Simulation summary

r²SCAN run on dinickel silicide (space group P-62m) finished: heat of formation = -0.53 eV per atom [observed: Ni2Si (anti-PbCl2 type, low-temperature form, Pnma): formation enthalpy = -132 kJ/mol, or -0.455 eV/atom (298 K)]
r2SCAN+rVV10 run on YbPt (space group Pm-3m) finished: average volume per atom = 20.0 Å³/atom [observed: YbPt (Pnma): volume = 20.63 Å³/atom (diffraction)]
PBEsol run on Si: silicon with 2 B and 1 N added, and 2 Si removed, in charge state −1, structure 3faf3a finished: energy relative to the starting structure = -0.43 eV
PBE-D4 run on CAN-AlPO4 (325 K, 3 bar), undiluted CF4 feed finished: heat of adsorption = 35.4 kJ mol⁻¹, intracrystalline diffusion barrier = 0.170 RT, base-10 logarithm of the Henry's law coefficient in mmol/g/bar = 1.45
r2SCAN+rVV10 run on Cs2PbB6O12(0001) slab (space group R-3c) finished: E_surf = 0.25 J/m^2
HSE06 run on elpasolite Cs2NaLuCl6 (space group Fm-3m) finished: theoretical energy band gap = 6.87 eV
r²SCAN run on SrLaAl6 (space group P4/nmm) (remark: the magnetic order is undecided) finished: net magnetization = 0.00 μ_B/atom
r2SCAN+U ΔSCF estimate run on NaLiCaI4 (space group P2/m) finished: Eu²⁺ 5d level depth below the CBM (est.) = 1.17 eV